DFT results

formula & symmetry & system & method & calculated energy gap [eV] & experimental value \\
\hline
CdMg$_2$S$_2$Se & Imm2, orthorhombic & - & r2SCAN0 & 3.9 & - \\
AuPbAs & P3m1 & on the lattice of AuSnAs & HSE06 & 0.0 & - \\
Hg$_3$Mg$_2$S$_5$ & R$\bar{3}$m, rhombohedral & - & optB86b-vdW & 0.0 & - \\
CaLiLuS$_3$ & C2/m, monoclinic & - & r2SCAN & 1.9 & - \\
Be$_2$BiP$_3$Si$_2$ & C2, monoclinic & - & HSE06 & 1.0 & - \\
AlCuPtRu & P4$_2$/mmc, tetragonal & - & optPBE-vdW & 0.0 & - \\
Hf2ZrIr6Pt3 & C2/m & -0.75% biaxial strain in the (001) plane & PBEsol & 0.0 & - \\
Mg$_2$Ti$_3$ & R$\bar{3}$m, rhombohedral & biaxial ε$_∥$ = -2.4%, (0001) plane & LDA+SOC & 0.0 & - \\
Br$_3$Cu & R$\bar{3}$m, rhombohedral & same cell size and shape as AgBr$_3$ & HSE06 & 1.2 & - \\
Pd$_2$PtSc$_3$ & P4/mmm, tetragonal & - & PBEsol & 0.0 & - \\
InAlN2 & R3m & +1.5% biaxial strain in the (10-10) plane & r2SCAN & 1.1 & Al0.5In0.5N (alloy, wurtzite, P63mc): optical gap 2.56 eV (film, sputtered on sapphire, degenerate n-type 10^20-10^21 cm-3, Burstein-Moss shifted) \\
L12 CrNi3 & Pm-3m & +1% uniaxial strain along [001] & AM05 & 0.0 & - \\
ScS2 & C2/m & - & HSE06 & 2.4 & - \\
Si4Se5SO2 & C2 & - & DD-r2SCANH & 4.2 & - \\
Al$_2$Y & I4/mmm, tetragonal & same cell size and shape as Mg$_2$Y & SCAN+rVV10 & 0.0 & unstrained Al2Y (Fd-3m): band gap 0 eV (a metal, no gap) \\
Al$_2$Cu$_2$NiRhTa$_2$ & P$\bar{4}$m2, tetragonal & - & HSE12s & 0.0 & - \\
CsLaTe$_2$ & R3m, rhombohedral & +2.4% [11$\bar{2}$0] uniaxial strain, lateral dimensions fixed & PBEsol & 1.6 & - \\
Cd4Zn2SeS3Te2 & C2 & -3% biaxial strain in the (001) plane & HSE06 & 1.5 & - \\
GaHf$_2$Mn$_3$ & R$\bar{3}$m, rhombohedral & biaxial ε$_∥$ = +1%, (0001) plane & LDA & 0.0 & - \\
AuGaO2 & R-3m & at 10 GPa & HSE06 & 1.2 & - \\
AgCa$_4$Zn & P4/mmm, tetragonal & - & SG4 & 0.0 & - \\
MnRu2Bi & Fm-3m & on the lattice of MnRu2Sb & LDA & 0.0 & - \\
Au$_2$PdZn$_2$ & R$\bar{3}$m, rhombohedral & at a pressure of 4.5 GPa & vdW-DF-cx & 0.0 & - \\
Li2SiSeS2 & Cc & - & HSE06 & 4.3 & - \\